SnPb₂SSe₂ (Imm2) / LAK / calculated minimum direct band gap 0.483 eV
CdSnS (P21/m) / PBEsol / mean atomic volume 24.5 Å3/atom
Zn₂KI₅ (C2) / HSE06 / mean distance between the potassium site and the 14 closest atoms 4.455 Å
Ag₂GeSiTe₄ (Fmm2), -1% [001] uniaxial strain / PET-OMat-S (machine-learned potential) / mean atomic volume 31.8 Å3/atom
Pb₅Ge₆C (Pm) / r2SCAN / formation enthalpy 0.39 eV per atom
K2ZrTiO6 (Cm), +1.6% uniaxial strain along [100] / HSE06 / conduction-band effective mass 1.48 m_e
Ga₂PdCo₂IrMn₂ (P-4m2), pressurized to 8 GPa / TASK / net spin moment 1.23 μB/atom
FeTl₂FCl₃ (Immm) / PBEsol+DMFT (remark: not the ground state) / largest persistent d-electron local moment in the paramagnet 3.887 Bohr magnetons / maximum equal-time d-shell moment 3.902 Bohr magnetons
KTP-type TiRbPO₅, pressurized to 2.5 GPa / PBEsol / low-frequency dielectric constant 19.2; vs lab value: TiRbPO5 (orthorhombic, Pna21) at ambient pressure: static permittivity = 13 (single crystal, effective value)
RuSrBa₂S₆ (I4/m), pressurized to 3 GPa / PBEsol / maximum local spin moment 0.000 Bohr magnetons
V₂ZrC₂ (R-3m) / r2SCAN / formation enthalpy -0.66 eV per atom
AgSeO₃ (P2₁/m) / HSE06 / calculated minimum direct band gap 1.999 eV
BiTe (Fm-3m) / r2SCAN / mean atomic volume 33.8 Å3/atom; vs lab value: volume = 33.85 Å³/atom (diffraction)
ZrO2 (Pbcn) / rigid-ion Morse (force field) / mean atomic volume 12.6 Å3/atom; vs lab value: ZrO2 (P21/c): volume = 11.73 Å³/atom (298 K, diffraction)
NpAsS (P4/nmm) / HSE06 / calculated band-gap energy 0.00 eV
La₂SiO₂ (I4/mmm) / HSE06 / mean atomic volume 22.3 Å3/atom
Ni₄PtFe₃ (C2/m), (010)-plane biaxial strain: -4.5%, cell clamped out of plane / r2SCAN / density of states within about 0.2 eV of the Fermi energy 0.500 states/eV per atom / spin polarisation of the electronic states near the Fermi level -46.95 % / maximum local spin moment 2.916 Bohr magnetons
Hf5Zr3N8 (P2/m), -2.25% biaxial strain in the (001) plane / r2SCAN / maximum first-shell bond length around hafnium 2.256 Å / εzz (z normal to the (001) plane) 1.908 %
InV₂O₆ (C2/m) / PBEsol+DMFT / largest persistent d-electron local moment in the paramagnet 0.419 Bohr magnetons / maximum equal-time d-shell moment 1.492 Bohr magnetons / m*/m_band 1.647
NiCo₃Fe₃ (I4mm), +1.2% equibiaxial strain in (110) / HSE06 / density of states within about 0.2 eV of the Fermi energy 0.445 states/eV per atom / spin polarisation of the electronic states near the Fermi level -57.70 % / maximum local spin moment 3.140 Bohr magnetons
Ga₃In₂P₅ (Imm2), (100)-plane biaxial strain: +1.6%, cell clamped out of plane / PBEsol / hole conductivity effective mass (directional harmonic mean) 0.170 m_e / strain energy 6.401 meV per atom / average in-plane stress (tensile positive) 2.802 GPa
InAl₃S₄F₄ (P3m1) / HSE06+D3 (remark: doubtful: two programs disagree under rVV10) / lattice parameter c 5.050 Å
Hf₂N₂BrI (Pmm2) / PET-OMAD-S+D3(BJ) (machine-learned potential) / mean atomic volume 20.9 Å3/atom
Cd₄ZnSe₂Te₃ (Cm) / r2SCAN / hole conductivity effective mass (directional harmonic mean) 0.455 m_e
MoMgN₂ (P6₃mc) / r2SCAN / E_onset (α = 10 μm⁻¹) 1.751 eV / reflectance R at λ = 589 nm 38.78 % / optical constant n at 589 nm 4.120 / optical extinction coefficient at a wavelength of 589 nm 0.839 / optical constant n at 193 nm 2.190 / optical extinction coefficient at a wavelength of 193 nm 2.424
Ga₄HgAs₄S (R3m) / r2SCAN / conduction-band effective mass 0.05 m_e
AgAu (Pm-3m) / SCAN / mean atomic volume 17.2 Å3/atom
TiPt6Ge6 (P6/mmm) / HSE06 / net spin moment 0.12 μB/atom
Ni₅Mn₄ (I4/mmm) / r2SCAN (remark: not the ground state) / calculated band-gap energy 0.00 eV
Eu₂O₂Se (P-3m1) / PBEsol / mass density 7.656 g/cm3 / nearest-neighbor distance averaged over all atoms 2.446 Å / cell length a 3.870 Å / lattice parameter c 6.938 Å / mean distance between the selenium site and the 6 closest atoms 3.016 Å; vs lab value: a = 3.902 Å (single crystal, 100 K, single-crystal X-ray diffraction)
rutile VO₂ (P4₂/mnm), -2.4% [110] uniaxial strain / SevenNet-l3i5 (machine-learned potential) (remark: doubtful: it relaxed to a cell whose proportions differ from the given one's by over 8%) / mean atomic volume 10.2 Å3/atom; vs lab value: unstrained VO2 (P42/mnm): volume = 9.77 Å³/atom (diffraction)
Rb2MoBr6 (Fm-3m) / HSE06 / density of states within about 0.2 eV of the Fermi energy 0.596 states/eV per atom / spin polarisation of the electronic states near the Fermi level 100 % / maximum local spin moment 1.594 Bohr magnetons